Computed values

HSE06 hybrid DFT predicts that RuIn3 in P42/mnm has a volume per atom of 22.3 Å³/atom.
HSE06 hybrid DFT predicts that SnBi₄S₇ in Cm has a volume per atom of 26.5 Å³/atom.
r2SCAN meta-GGA predicts that K₄AuI₂Cl in P2/m has a volume per atom of 39.2 Å³/atom.
MACE-MPA-0 (machine-learned potential) predicts that BaSnBi₂ in Cmcm (+2% biaxial strain in the (100) plane) has a volume per atom of 36.3 Å³/atom.
SevenNet-0 (machine-learned potential) predicts that aluminum diboride (AlB₂) in P6/mmm (+2% uniaxial strain along [11-20]) has a volume per atom of 8.6 Å³/atom.
rVV10 predicts that C₆H₈Al₂O₄ in P1̄ (at 3 GPa) has a volume per atom of 8.8 Å³/atom.
SG4 gives Ti₃MnPd₄ in P4/mmm (-0.8% biaxial strain in the (001) plane) a volume per atom of 14.4 Å³/atom.
PET-MAD-S 1.6 (machine-learned potential) predicts that L12 YPt₃ in Pm3̄m has a volume per atom of 17.3 Å³/atom. Measurements on it find a volume of 16.84 Å³/atom (diffraction).
r2SCAN meta-GGA predicts that CoNi3GeSi3 in R3 (+3% biaxial strain in the (0001) plane) has a volume per atom of 11.6 Å³/atom.
r2SCAN+rVV10 gives MoCr₄In in F4̄3m a volume per atom of 13.3 Å³/atom.
DFT (PBEsol) gives ordered InP₀.₅As₀.₅ in Pm (+1.6% biaxial strain in the (001) plane) a volume per atom of 27.3 Å³/atom.
PET-OMat-S+D3(BJ) (machine-learned potential) gives laitakarite (Bi₄Se₃) a volume per atom of 29.9 Å³/atom. As measured, it has a volume of 30.08 Å³/atom (diffraction).
r2SCAN meta-GGA predicts that Y₂Pt₄In₃ in P3̄m1 has a volume per atom of 20.5 Å³/atom.
DFT (PBEsol) predicts that Pb₂CdS₂Se in Imm2 has a volume per atom of 24.6 Å³/atom.
BEEF-vdW predicts that Sr2ScAuS6 in Fm-3m has a volume per atom of 24.0 Å³/atom.
PET-OMat-S (machine-learned potential) predicts that ZrIr in P4/mmm has a volume per atom of 17.9 Å³/atom. In the lab, ZrIr (Pm-3m) shows a volume of 18.26 Å³/atom (diffraction).
MACE-MPA-0 (machine-learned potential) predicts that Lu2Si2O7 in C2/m has a volume per atom of 12.7 Å³/atom. Measurements on it find a volume of 12.51 Å³/atom (293 K, diffraction).
PET-OMat-S (machine-learned potential) predicts that scheelite-type barium tungstate in I4₁/a (-1.5% biaxial strain in the (001) plane) has a volume per atom of 17.4 Å³/atom.
DFT (PBEsol) gives CaFeSn in P4/nmm a volume per atom of 22.2 Å³/atom.
DFT-LDA gives NbCo₄Pt in F4̄3m (-1.5% biaxial strain in the (001) plane) a volume per atom of 11.5 Å³/atom.
HSE06 hybrid DFT predicts that β-tungsten(VI) oxide in Pbcn (+2.4% uniaxial strain along [001]) has a volume per atom of 13.9 Å³/atom. Experimentally, unstrained WO3 (P21/c) has a volume of 13.24 Å³/atom (diffraction).
r2SCAN meta-GGA gives RaVF₆ in R3̄m a volume per atom of 14.8 Å³/atom.
DFT-LDA predicts that MnCoZn₂ in I4/mmm has a volume per atom of 11.6 Å³/atom.
r2SCAN-L predicts that RhPdIn2 in Fm-3m has a volume per atom of 17.3 Å³/atom.
DFT (PBEsol) predicts that Cs2Li2NiPdSe4 in Pmm2 has a volume per atom of 28.3 Å³/atom.
PET-OMat-S (machine-learned potential) gives Nb₄Sn₄BiSb₃ in I4mm a volume per atom of 22.6 Å³/atom.
PET-OMat-S (machine-learned potential) gives RhRu5 in Cmmm a volume per atom of 13.8 Å³/atom.
PET-OMat-S (machine-learned potential) predicts that Sc₃Au₂Hg in P4/mmm has a volume per atom of 20.5 Å³/atom.
MACE-MPA-0+D3(BJ) (machine-learned potential) gives CdHgOTe in P-4 (-1.5% biaxial strain in the (001) plane) a volume per atom of 24.3 Å³/atom.
HSE06+D3 gives γ-glycine (C₂H₅NO₂) in P3₁ a volume per atom of 7.7 Å³/atom. As measured, it has a volume of 7.78 Å³/atom (153 K, diffraction).
DFT (PBEsol) predicts that TaW₂Cu in Fm3̄m has a volume per atom of 15.3 Å³/atom.
r2SCAN meta-GGA gives ordered PbS₀.₂₅Se₀.₅Te₀.₂₅ in P2/m (at 1.5 GPa) a volume per atom of 29.3 Å³/atom.